DFT results

r2SCAN predicts that KSc2F7 in No. 65 has a ΔHf of -4.06 eV/atom.
r2SCAN+rVV10 predicts that RbYS2 in No. 194 has a ΔHf of -2.18 eV/atom.
r2SCAN predicts that K2NiO3 in No. 15 has a mean atomic volume of 14.8 Å³/atom.
Experimentally, UCo4B4 (P42/nmc) has a density of 9.39 g/cm³ (CeCo4B4 type, X-ray diffraction). PBE predicts that UCo4B4 in No. 137 has a mass density of 9.85 g/cm^3, a ΔE vs. competing phases of 20 meV per atom, a cohesive energy Ec of 6.12 eV/atom and an electronic DOS g(EF) of 0.88 per eV per atom.
r2SCAN predicts that GaRuO4 in No. 14 has a mean atomic volume of 10.3 Å³/atom.
r2SCAN gives NaLiBa2H6 in P4/mmm a mean atomic volume of 13.9 Å³/atom.
In the lab, YNiSb (F-43m) shows a volume of 20.96 Å³/atom (diffraction). PBE gives YNiSb in No. 186 a mean atomic volume of 21.3 Å³/atom.
r2SCAN gives CeIrGe2 in No. 63 a mean atomic volume of 20.3 Å³/atom.
r2SCAN+U gives CaCo3O6 in No. 174 a net spin moment of 0.00 μ_B/atom.
r2SCAN predicts that La2Ni2O5 in No. 15 has a ΔHf of -2.55 eV/atom.
r2SCAN predicts that BiCu2O4 in No. 88 has a calculated lowest direct bandgap of 0.35 eV.
PBE predicts that CaSnGeF6 in Cc has a mean atomic volume of 27.4 Å³/atom.
r2SCAN+U predicts that C2/c clinoferrosilite (FeSiO3) has a net spin moment of 0.00 μ_B/atom.
r2SCAN predicts that Ta4MnNi in No. 97 (nonmagnetic calculation) has a bulk modulus B of 225 GPa.
PBE predicts that Hf6O9N2 in No. 1 has a ΔHf of -3.05 eV/atom.
r2SCAN+rVV10 gives CsZnCrSe3 in No. 63 (remark: the magnetic order is undecided) a maximum atomic magnetic moment μ_max of 3.03 μ_B, a μ_0M_s of 0.23 T and an energetic preference for ferromagnetism over the lowest-lying alternative ordering of 1 meV per magnetic atom.
r2SCAN predicts that Gd3Pt4Se in No. 123 has a mean atomic volume of 21.3 Å³/atom.
r2SCAN+U predicts that CuMn2F6 in No. 2 has a maximum atomic magnetic moment μ_max of 4.29 μ_B, a μ_0M_s of 0.94 T and an energetic preference for ferromagnetism over the lowest-lying alternative ordering of -41 meV per magnetic atom.
r2SCAN gives K2Mg4Cd13 in R3m a mean atomic volume of 24.0 Å³/atom.
r2SCAN gives MgOsSi2 in No. 63 a net spin moment of 0.00 μ_B/atom.
PBE gives KAuSn2Sb in I4mm a net spin moment of 0.00 μ_B/atom.
r2SCAN predicts that CsAgCuF6 in No. 15 has a mass density of 4.72 g/cm^3, a ΔE vs. competing phases of 3 meV per atom and a cohesive energy Ec of 3.35 eV/atom.
HSE06 predicts that KAcPoTe in P-6m2 has a calculated lowest direct bandgap of 2.70 eV.
r2SCAN predicts that LaClF2 in Cmcm has a net spin moment of 0.00 μ_B/atom.
PBEsol+DMFT at 600 K with a fixed double counting gives Fe2BS in No. 194 (double counting: fixed, kelvin: 600) a minimum of the magnetic-ion character at the VBM and at the CBM (DMFT, 0 if gapless or if the gap is set by a wide band) of 0.0 % and a mean persistent Fe moment (DMFT) of 1.3 μ_B.
r2SCAN gives UZrN2 in No. 166 a net spin moment of 0.53 μ_B/atom.
PBE gives Mg2CrO4 in No. 227 a maximum atomic magnetic moment μ_max of 1.49 μ_B, a μ_0M_s of 0.00 T and an energetic preference for ferromagnetism over the lowest-lying alternative ordering of -3 meV per magnetic atom.
PBEsol+DMFT at 600 K with U = 6 eV predicts that MnNbCl6 in No. 149 (u: 6.0, double counting: following, kelvin: 600) has a minimum of the magnetic-ion character at the VBM and at the CBM (DMFT, 0 if gapless or if the gap is set by a wide band) of 73 %.
When KMnCl3 (tetragonal perovskite) is measured, the density is 2.67 g/cm³ (flotation in toluene). r2SCAN+U gives KMnCl3 in No. 62 a mass density of 2.67 g/cm^3 and a ΔE vs. competing phases of -12 meV per atom.
PBE predicts that KBa2O in Cmme has a ΔHf of -1.29 eV/atom.
r2SCAN predicts that YMnGe in No. 129 has a maximum atomic magnetic moment μ_max of 3.78 μ_B, a μ_0M_s of 0.00 T, a Fermi-level spin polarization magnitude of 0.0 % and an energetic preference for ferromagnetism over the lowest-lying alternative ordering of -114.7 meV per magnetic atom.
r2SCAN+rVV10 gives Cd2AsBr2 in No. 14 a net spin moment of 0.00 μ_B/atom.